{"formula": "wolframite-type InVO4", "sg": "P2/c", "experiment": "InVO4 (Cmcm): volume = 13.53 Å³/atom (diffraction)", "xc": "GGA-PBEsol", "volume per atom [Å³ per atom]": 11.0}
{"formula": "rutile NbO2", "case": "at 6 GPa", "experiment": "NbO2 (I41/a) at ambient pressure: volume = 11.72 Å³/atom (diffraction)", "xc": "PET-OMat-S (machine-learned potential)", "volume per atom [Å³ per atom]": 12.0}
{"formula": "Co3NiGe4", "sg": "R3", "xc": "DFT-LDA", "volume per atom [Å³ per atom]": 11.7}
{"formula": "beta-Zr", "sg": "Im-3m", "experiment": "volume = 23.72 Å³/atom (diffraction)", "xc": "SCAN", "volume per atom [Å³ per atom]": 22.7}
{"formula": "ordered Cd0.5Zn0.5O", "sg": "Pmc21", "case": "P1 order with 67% unlike pairs", "xc": "MACE-MPA-0 (machine-learned potential)", "volume per atom [Å³ per atom]": 14.5}
{"formula": "BiTe", "sg": "P-3m1", "experiment": "volume = 33.89 Å³/atom (diffraction)", "xc": "PBE+D3(BJ)", "volume per atom [Å³ per atom]": 33.7}
{"formula": "Ag2CuAl", "sg": "P3m1", "case": "-0.8% uniaxial strain along [11-20]", "xc": "PET-MAD-S 1.6 (machine-learned potential)", "volume per atom [Å³ per atom]": 15.4}
{"formula": "W2MoReS8", "sg": "P3m1", "case": "+1.6% biaxial strain in the (11-20) plane", "xc": "GFN1-xTB (tight binding)", "remark": "doubtful: it relaxed to a cell whose proportions differ from the given one's by over 8%", "volume per atom [Å³ per atom]": 17.7}
{"formula": "rhombohedral Bi", "case": "-3% uniaxial strain along [1-100]", "experiment": "unstrained Bi (R-3m): volume = 35.39 Å³/atom (diffraction)", "xc": "GGA-PBEsol", "volume per atom [Å³ per atom]": 34.1}
{"formula": "spinel CdIn2Se4", "case": "+2.4% uniaxial strain along [111]", "xc": "PET-OMat-S (machine-learned potential)", "volume per atom [Å³ per atom]": 28.1}
{"formula": "ordered HgS0.5Se0.5", "sg": "P3m1", "case": "+2.4% biaxial strain in the (0001) plane", "xc": "DFT-LDA", "volume per atom [Å³ per atom]": 27.1}
{"formula": "B3Sb2As", "sg": "Imm2", "xc": "rev-vdW-DF2", "volume per atom [Å³ per atom]": 17.0}
{"formula": "AgAl4", "sg": "P-6m2", "case": "-2% biaxial strain in the (11-20) plane", "xc": "GGA-PBEsol", "volume per atom [Å³ per atom]": 16.0}
{"formula": "ZrNbN2", "sg": "P-6m2", "case": "-3% biaxial strain in the (0001) plane", "xc": "GGA-PBE", "volume per atom [Å³ per atom]": 10.9}
{"formula": "MnFe2Pd2Ni7", "sg": "Pmm2", "case": "+0.8% uniaxial strain along [010]", "xc": "GGA-PBE", "volume per atom [Å³ per atom]": 12.1}
{"formula": "Ti2N2S", "sg": "Cmc21", "xc": "PET-MAD-S 1.6 (machine-learned potential)", "volume per atom [Å³ per atom]": 18.4}
{"formula": "SiC2", "sg": "P-3m1", "case": "-1% biaxial strain in the (0001) plane", "xc": "Tersoff (force field)", "volume per atom [Å³ per atom]": 9.3}
{"formula": "ordered Sn0.25Si0.25Ge0.5", "sg": "R-3m", "case": "+0.75% biaxial strain in the (0001) plane", "xc": "GFN1-xTB (tight binding)", "volume per atom [Å³ per atom]": 25.9}
{"formula": "B4 MgO", "experiment": "MgO (Fm-3m): volume = 9.35 Å³/atom (300 K, diffraction)", "xc": "GGA-PBE", "volume per atom [Å³ per atom]": 12.2}
{"formula": "Zr4GeSb7", "sg": "Pm", "case": "-1.6% biaxial strain in the (001) plane", "xc": "r2SCAN meta-GGA", "volume per atom [Å³ per atom]": 23.0}
{"formula": "ordered W0.5Mo0.5O3", "sg": "Imma", "case": "at 4.5 GPa", "xc": "PET-OMAD-S (machine-learned potential)", "volume per atom [Å³ per atom]": 13.5}
{"formula": "Al2AsSb", "sg": "R3m", "xc": "revPBE+D3(BJ)", "volume per atom [Å³ per atom]": 25.4}
{"formula": "ordered Hf0.5Zr0.5O2", "sg": "P-4m2", "xc": "GGA-PBEsol", "volume per atom [Å³ per atom]": 10.9}
{"formula": "Pb2ZnS2Te", "sg": "I4mm", "case": "at 3 GPa", "xc": "PET-OMAD-S (machine-learned potential)", "volume per atom [Å³ per atom]": 25.8}
{"formula": "NbMoSi4", "sg": "Cmme", "xc": "GGA-PBE", "volume per atom [Å³ per atom]": 14.2}
{"formula": "Pb2ZrSnO6", "sg": "P4/mmm", "xc": "DFT-LDA", "volume per atom [Å³ per atom]": 13.6}
{"formula": "FeNi2", "sg": "Fd-3m", "xc": "AM05", "volume per atom [Å³ per atom]": 11.1}
{"formula": "CuPt-ordered In2AsSb", "sg": "R3m", "xc": "GGA-PBE", "volume per atom [Å³ per atom]": 33.0}
{"formula": "trigonal GeSb4Te7", "xc": "rev-vdW-DF2", "volume per atom [Å³ per atom]": 31.6}
{"formula": "Zr2AlN", "sg": "P63/mmc", "xc": "MACE-MPA-0 (machine-learned potential)", "volume per atom [Å³ per atom]": 16.5}
{"formula": "CsNa7Fe2O6", "sg": "C2/m", "xc": "PBE+U", "volume per atom [Å³ per atom]": 17.0}
{"formula": "ordered PtGe0.5Si0.5", "sg": "Pmc21", "case": "+0.75% uniaxial strain along [010]", "xc": "MACE-MPA-0 (machine-learned potential)", "volume per atom [Å³ per atom]": 16.0}